DFT results

Q: What does PBE0@PBE give for rhombohedral PbS6Si2Sn in No. 146?
A: The calculated band gap is 2.34 eV.

Q: What does GGA-PBE give for cubic ordered Si0.625Ge0.375 in No. 215?
A: The calculated band gap is 0.53 eV.

Q: What does HSE06@PBE give for the (010) surface of HfZrO4 in P21/m (5.4 Å film)?
A: The calculated band gap is 4.93 eV.

Q: What does GGA-PBE give for rhombohedral ordered Al0.5In0.5GaS3 in No. 146?
A: The calculated band gap is 1.16 eV.

Q: What does HSE give for a (001)-oriented monoclinic AlO4P surface in No. 4 (4.5 Å thick)?
A: The calculated band gap is 7.40 eV.
As measured, bulk AlO4P (phase not stated) has an optical gap of 8.1 eV.

Q: What does GGA-PBEsol give for a (0001)-oriented trigonal Fe2MnNi9 surface in No. 164 (6.1 Å thick)?
A: The calculated band gap is 0.00 eV.

Task: estimate the GGA-PBE result for a (100) slab of rutile (O2Ti) (9.2 Å thick).
Answer: calculated band gap 2.36 eV
Experiment gives bulk O2Ti (rutile, P42/mnm) a band gap of 3.0 eV.

Q: What does r²SCAN give for GaSb-I?
A: The calculated band gap is 0.39 eV.
In the lab, it shows a band gap of 0.72 eV (sphalerite).

Q: What does GGA-PBE give for CdZnS2 in P3m1?
A: The calculated band gap is 1.26 eV.

Q: What does HSE06@PBE give for the (11-20) surface of Cd2HgS2Se in P3m1 (6.4 Å film)?
A: The calculated band gap is 2.11 eV.

Q: What does PBE+rVV10L give for Janus SSeSn in No. 156?
A: The calculated band gap is 0.73 eV.
Experimentally, SSeSn (alloy, P-3m1) has a band gap of 1.59 eV (nanostructure, diffuse reflectance).

Task: estimate the SCAN result for tetragonal OS2W in No. 123.
Answer: calculated band gap 0.00 eV

Q: What does HSE give for ZrTiO4 in I41/a?
A: The calculated band gap is 4.79 eV.
Experimentally, ZrTiO4 (alloy, Pbcn) has a band gap of 3.65 eV (diffuse reflectance at room temperature).

Task: estimate the rVV10 result for a sheet of Sn2PtS3Se3 in Cm (2 layers).
Answer: calculated band gap 0.80 eV

Q: What does GGA-PBEsol give for a (111) film of Ge2Ru (slab thickness of about 14 Å)?
A: The calculated band gap is 0.00 eV.

Task: estimate the RPBE result for a (10-10)-oriented trigonal Pb3S2Se surface in No. 164 (11.0 Å thick).
Answer: calculated band gap 0.85 eV